| formula | space group | case | functional | volume [Å³ per atom] | experimental value |
|---|---|---|---|---|---|
| L12 trinickel silicide | - | - | r2SCAN+rVV10 | 10.3 | - |
| Ti4Cu | I4/mmm | - | HSE06 | 16.2 | - |
| MgBeCd4Se2Te4 | C2 | -1% uniaxial strain along [010] | BEEF-vdW | 31.6 | - |
| Al2PSb | R3m | at 4 GPa | PBEsol | 23.2 | - |
| PbS | P4/nmm | - | LDA | 24.2 | PbS (Fm-3m): volume 25.91 Å³/atom (150 K, diffraction) |
| ZrCuAl | P6_3/mmc | - | MACE-MPA-0 (machine-learned potential) | 16.8 | - |
| CaIn2SiGe | C2/m | - | r2SCAN | 24.7 | - |
| Sr2GaSi | Amm2 | - | r2SCAN | 29.4 | - |